Calculated properties

Within a hybrid's calculation of manganese's light (HSE06 ΔSCF on r2SCAN+U's structure, scaled to measurement), TlMgBr3 (Cmcm) is found to have an emission energy Eem of Mn²⁺ of 2.134 eV. Within r2SCAN+rVV10, Ca3Au3In (Pnma) is found to have a net spin moment of 0.00 Bohr magnetons per atom.